Crystal	Symmetry	System	Method	Remark	Result	experimental value
In$_{2}$TaNbN$_{4}$	P$\bar{6}$m2, #187	neutral C interstitial, 32-atom supercell, referenced to the pure elements	PET-OMAD-S (machine-learned potential)	-	formation energy 4.07 eV	-
In$_{2}$Al$_{2}$PSb$_{3}$	Pm, #6	-	HSE06	-	theoretical widest gap near the Fermi level 0.310 eV; theoretical gap between filled and empty levels 0.310 eV	-
BaN$_{3}$Cl	P2$_{1}$/m, #11	neutral Ar interstitial, 30-atom supercell, referenced to the pure elements	r2SCAN	-	formation energy 2.03 eV	-
Ni$_{8}$CuAu	C2/m, #12	-	r2SCAN	-	mean distance from Cu to its 12 nearest neighbours 2.568 Å; mean distance from Au to its 12 nearest neighbours 2.574 Å	-
CdI2-type SiS2	P-3m1	sheet, 1 layer	rMS-RPBEl	-	ionization energy 6.44 eV	-
CuAuSn	I4/mmm	Pd substituting for Cu, 1 in 10	OFR2	-	density of states within about 0.4 eV of the Fermi level 0.319 states/eV per atom	-
NbSn$_{2}$(101)	I4/mcm, #140	8.6 Å slab	HSEsol	-	work function 4.42 eV	-
strontium hafnium oxide	Pnma, #62	-	HSE12	-	theoretical widest gap near the Fermi level 6.379 eV; theoretical gap between filled and empty levels 6.379 eV	SrHfO3 (Pnma): band gap 6.1 eV (film, spectroscopic ellipsometry)
HfPtCuIn	F-43m	(110) surface, 6.8 Å film	HSE06	doubtful: it includes the strain energy of another functional's geometry	surface energy 1.61 J/m2	-
VRh$_{4}$Pt$_{4}$	I4/mmm, #139	-	r²SCAN+SOC	-	density of states within about 0.2 eV of the Fermi level 0.796 states/eV per atom	-
V2GaC	P63/mmc	Ir substituting for Ga, 1 in 8	r2SCAN	-	lattice constant a 2.912 Å; lattice constant c 12.82 Å; mean distance from the doped site to its 12 nearest neighbours 2.804 Å; change in volume per atom -0.022 %	-
Ag2In	Cmcm	(001) surface, 12.0 Å film	OFR2	doubtful: it includes the strain energy of another functional's geometry	surface energy 0.71 J/m2	-
Co$_{2}$AlSi$_{2}$	P$\bar{3}$m1, #164	substitutional As on the Co site, 16.7% As doping	r2SCAN	-	lattice constant a 3.955 Å; lattice constant c 4.804 Å; mean distance from the doped site to its 11 nearest neighbours 2.755 Å; change in volume per atom 8.143 %	-
lutetium cobalt oxide perovskite(100)	Pnma, #62	8.1 Å slab	r2SCAN	-	surface energy 1.92 J/m2	-
hafnium iodide	P$\bar{1}$, #2	neutral Hf vacancy, 30-atom supercell, Hf-rich conditions	MS0	doubtful: it includes the strain energy of another functional's geometry	formation energy 5.70 eV	-
Mo2VReTe8	Pmm2	Br substituting for Te (next to 2 Mo and 1 Re), 12.5% Br	LDA	-	density of states within about 0.4 eV of the Fermi level 0.532 states/eV per atom; spin polarisation near the Fermi level -5.01 %; largest spin moment on one atom 0.337 μB	-
hexagonal tantalum heminitride	P$\bar{3}$1m, #162	substitutional Ru on the Ta site, 1 out of 18	PBEsol	-	substitution energy 2.08 eV	-
Y$_{5}$S$_{6}$(010)	C2/m, #12	5.8 Å slab	PBEsol	-	theoretical band gap 0.00 eV	-
LaYSi2	Amm2	-	MACE-MPA-0 (machine-learned potential)	-	formation energy -0.75 eV/atom	-
Ti$_{2}$TaBi(110)	P4/mmm, #123	4.9 Å slab	HSE06	-	theoretical band gap 0.00 eV	-
W$_{2}$Mo	C2/m, #12	substitutional Ta on the W site (next to 6 Mo and 2 W), 1 out of 16	HSE06	-	density of states within about 0.4 eV of the Fermi level 0.347 states/eV per atom	-
ZrTiF6	R-3m	-	PBEsol	-	density of states within about 0.4 eV of the Fermi level 0.466 states/eV per atom; largest spin moment on one atom 1.151 μB	-
CrRh3	P63/mmc	(0001) surface, 6.3 Å film	PBEsol+DMFT	-	largest lasting moment of a d shell in the paramagnet 3.743 μB; largest instantaneous moment of a d shell 3.959 μB	-
Sr$_{3}$Pd	Cmcm, #63	substitutional Hf on the Sr site (14-fold site), 1 out of 18	r²SCAN+SOC	-	density of states within about 0.4 eV of the Fermi level 0.827 states/eV per atom	-